Simulation summary

L12 NiAu3 [No. 221] by GGA-PBE => calculated band gap 0.00 eV
BaAl2HfO6 [No. 123], under 5 GPa pressure by revPBE => calculated band gap 2.15 eV
YGaN2 [No. 26] by HSE06@PBE => calculated band gap 2.31 eV
Pb2ZrTiO6 [No. 99] by GW (G₀W₀@PBEsol) => calculated band gap 3.61 eV
CoPd3SiGe3 [No. 6] by DFT-LDA => calculated band gap 0.00 eV
Sn7Si9 [P3m1], on the lattice of Ge7Si9 by r²SCAN => calculated band gap 0.00 eV
MnFeNi [No. 8] by SCAN => calculated band gap 0.00 eV
GeSnO4 [No. 65], lattice parameters set to GeTiO4 values by GW (G₀W₀@PBEsol) => calculated band gap 3.61 eV
InGaS3 [No. 161], biaxially strained by -1.5% in the (0001) plane by PBEsol+D3(BJ) => calculated band gap 0.29 eV; vs lab value: unstrained InGaS3 (P61): band gap = 2.73 eV (imaging spectroscopic ellipsometry)
GaAl2As3 [No. 44] by HSE => calculated band gap 2.11 eV
Mo7CrN8 [No. 25], ε_biax = +2.4% in the (001) plane, all other strains zero by DFT-LDA => calculated band gap 0.00 eV
MnP-type PtGe [No. 62] by optB88-vdW => calculated band gap 0.00 eV; vs lab value: band gap = 0 eV (B31, a metal, no gap)
HfNbCSi [No. 160] by optB88-vdW => calculated band gap 0.00 eV
CoCuAl3 [No. 156] by r²SCAN => calculated band gap 0.00 eV
CdAs2 [No. 98], biaxially strained by +2% in the (001) plane by DFT-LDA (remark: doubtful: the gap is so narrow that the bands may be crossed or inverted) => calculated band gap 0.14 eV; vs lab value: unstrained CdAs2 (I4122): band gap = 1.0 eV (approximate value, crystalline)
AgCuAl6 [No. 123], biaxially strained by +1.6% in the (001) plane by DFT-LDA => calculated band gap 0.00 eV
VZnAs [No. 5] by GGA-PBEsol => calculated band gap 0.00 eV
Y2TaNbO8 [P2] by DFT-LDA => calculated band gap 3.49 eV
In2Ga5As2Sb5 [No. 8], biaxially strained by +1% in the (100) plane by GGA-PBE => calculated band gap 0.00 eV
LaYSc2O6 [No. 155] by rSCAN => calculated band gap 4.51 eV
NaLaPI [No. 123], lattice parameters set to NaLaAsI values by GW (G₀W₀@PBE) => calculated band gap 0.57 eV
Pb2ZrNbO6 [No. 123] by GGA-PBE => calculated band gap 0.00 eV
Zr2Ti2Si3Ge [No. 6], biaxially strained by +2.4% in the (100) plane by PW91 => calculated band gap 0.00 eV
Hg3Bi2 [No. 224] by GGA-PBE => calculated band gap 0.00 eV